Cu2 Li2 Lu2 P3 [P-3m1] was studied in a learned potential, harmonic, on a structure that the potential relaxed and DFT didn't, where its minimum optical mode frequency at Γ from a machine-learning force field (MLFF, imaginary modes negative) equals 66 1/cm, its highest Γ-point phonon frequency without LO-TO splitting (machine-learning potential) equals 424 1/cm, its lowest cell-doubling zone-boundary phonon frequency (MLIP, imaginary modes shown as negative) equals 37 1/cm, its largest imaginary phonon frequency from a machine-learning potential (given as negative, 0 if none) equals 0 1/cm, its highest phonon frequency from a machine-learned interatomic potential equals 447 1/cm and its first moment of the normalised phonon DOS from a machine-learned potential equals 236 1/cm.

Within r²SCAN, He in an interstitial position in Sn2 Ta1 [Fddd] is found to have a He–host binding energy for a single guest atom of -1.65 eV, a relaxation volume of one He interstitial of 10.2 Å3 and a ΔM_tot of the cell on adding one He atom of 0.00 μ_B.

Br2 Cs1 F1 [P-6m2] was studied in r²SCAN, where its total magnetic moment per atom equals 0.0 μ_B/atom.

Within HSE06, Hg3Te2Cl2 [I213] is found to have a computed min. direct gap of 3.01 eV. Experiment gives it a smallest direct gap of 2.82 eV (295 K, absorption edge).

Within r²SCAN, La1 P1 Pt1 [P6_3/mmc] is found to have a cell volume per atom of 21 Å3/atom.

Within VASP (PBEsol), GaSb containing 10^18.85 Be atoms/cm³, grown at 600 °C and anion richness 0.5 (0 = anion-poor, 1 = anion-rich) (remark: in holes, at the solubility limit) is found to have a log₁₀(doping limit/cm⁻³) of 20.30.

B4 Mn1 Mo2 [Immm] (compare: mixture) was studied in PBEsol against the same mixture, where its PBEsol energy relative to the mixture of competing phases equals 131 meV per atom.

Pd1 Pt5 Sn2 [I4mm] was studied in r²SCAN, where its enthalpy of formation equals -0.4 eV/atom.

Th4CN3 [Pm-3m] was studied in GGA-PBE, where its cell volume per atom equals 18 Å3/atom.

Within r²SCAN, Mo7 Na16 O32 W1 [P-43m] is found to have a total magnetic moment per atom of 0.0 μ_B/atom.

Within PET-OMat, in a cluster expansion on structures that the potential relaxed and DFT didn't, Dy1 Ga6 Zr1 [Fm-3m] (pair: Dy Zr) is found to have an anti-site defect concentration at T = 1000 K (MLIP-trained CE) of 50 % and an energy of ordering from the cluster expansion of a machine-learned force field of -9 meV per atom.

Within HSE06, BP (boron monophosphide) [P3m1] is found to have a computed min. direct gap of 3.74 eV. In experiments on BP (F-43m), the smallest direct gap is 4.25 eV (film, photo- and electroreflectance).